Computed values

With rVV10, we obtain for C7H8P4Te (space group P2_1, #4) a lowest optical phonon at the zone centre (negative if imaginary) of 23.16 cm⁻¹.
Calculations on Co3PdPt2 (space group Amm2) with PET-OMat-S (machine-learned potential) yield a lowest optical phonon at the zone centre (negative if imaginary) of 64.82 cm⁻¹.
Calculations on tetragonal YNbO4 (space group I41/a) (+1% biaxial strain in the (001) plane) with r2SCAN yield a median energy of the optical transitions of 8.530 eV, an energy relative to the unstrained cell of 2.333 meV/atom and a mean in-plane stress, positive in tension of 3.299 GPa.
With PBEsol, we obtain for U3O8 (space group P-31m) a volume of 13 Å³/atom. Experiment gives it a volume of 15.12 Å³/atom (diffraction).
Calculations on antifluorite Mg2Sn with PET-OMat-S (machine-learned potential) yield a longitudinal speed of sound in a polycrystal of 4.203 km/s, a transverse speed of sound in a polycrystal of 2.289 km/s and an elastic Debye temperature of 255.8 K. When it is measured, the Debye temperature is 340 K (from elastic constants, from measured elastic constants).
With SCC-DFTB+LJ (tight binding), we obtain for C4H6 (space group C2/m) (-2.25% biaxial strain in the (001) plane) a hole mass (harmonic mean over directions) of 1.927 m_e.
Calculations on TmNiGe (space group P6_3/mmc, #194) with HSE06 yield a net moment of 0.7 μB/atom.
Calculations on β-O (space group R-3m, #166) (external pressure of 1 GPa) with HSE06+D3 (remark: doubtful: the pseudopotential, basis or grid may have caused an error) yield a volume of 17 Å³/atom.
With PET-MAD-S 1.6+D3(BJ) (machine-learned potential), we obtain for Cs3KAg2Sb2 (space group Pm, #6) a bulk modulus of 17 GPa.
With PBEsol, we obtain for TaPt6Sn (space group P4/mmm, #123) (keeping the TaPt6Ga lattice) a density of states within about 0.2 eV of the Fermi level of 0.525 states/eV per atom, a shear modulus (Hill average) of 101.1 GPa, a Young's modulus (Hill average) of 273.8 GPa, an elastic constant C11 of 434.9 GPa, an elastic constant C12 of 248.5 GPa and an elastic constant C13 of 257.1 GPa.
With MACE-MPA-0 (machine-learned potential), we obtain for VCo2Al (space group P4/mmm, #123) a bulk modulus of 182 GPa.
Calculations on MnCo3 (space group P6_3/mmc, #194) with PBEsol (remark: doubtful) yield a volume of 10 Å³/atom.
Calculations on B8 MgTe with SevenNet-0 (machine-learned potential) yield a volume of 27 Å³/atom. Measurements on MgTe (P63mc) find a volume of 33.00 Å³/atom (diffraction).
With HLE17, we obtain for GeH3Cl (space group Cmc2_1, #36) (ε_biax = -2% in the (001) plane) a calculated smallest direct gap of 6.029 eV.
Calculations on Ti2Cu6B (space group Fm-3m, #225) (keeping the Ti2Ir6B lattice) with BEEF-vdW yield a net moment of 0.4 μB/atom.
Calculations on Zn2SiS4 (space group I-42d) with HSE06+BSE yield a refractive index at 589 nm with excitons of 2.535.
Calculations on InGaS3 (space group Cmc21) (-1% uniaxial strain along [001]) with rev-vdW-DF2 yield a volume of 22 Å³/atom.
Calculations on V4Pd3Pt (space group Fmm2, #42) with r2SCAN yield a density of 10.67 g/cm³, a mean distance to the nearest neighbour of 2.658 Å, a lattice constant a of 5.344 Å, a lattice constant b of 8.726 Å, a lattice constant c of 9.590 Å and a mean distance from the V site to its 12 nearest neighbours of 2.701 Å.
With PBEsol, we obtain for Fe5Si (space group P-62m, #189) (ε_biax = +1% in the (0001) plane) a volume of 10 Å³/atom.
Calculations on InSbS2 (space group C2/m, #12) with PBEsol (remark: doubtful: the gap is so narrow that the bands may be crossed or inverted) yield a calculated band gap of 0.0 eV.
Calculations on GaB4P5 (space group R3m, #160) with PET-OMat-S (machine-learned potential) yield an energy of formation of -0.3 eV/atom.
Calculations on AgInSe2 (space group Fd-3m, #227) with MS1 (remark: doubtful: it includes the strain energy of another functional's geometry) yield an energy relative to the R-3m order of 0.791 meV/atom.
With HSE06, we obtain for VNiSi (space group P-62m, #189) (remark: not the ground state) a calculated band gap of 0.0 eV.
Calculations on Mo3GeSi5 (space group I4mm, #107) (under biaxial strain of +2% in the (110) plane, other dimensions fixed) with r2SCAN yield a mean distance to the nearest neighbour of 2.616 Å, a shortest distance from Mo to its first shell of neighbours of 2.616 Å and a longest distance from Mo to its first shell of neighbours of 2.846 Å.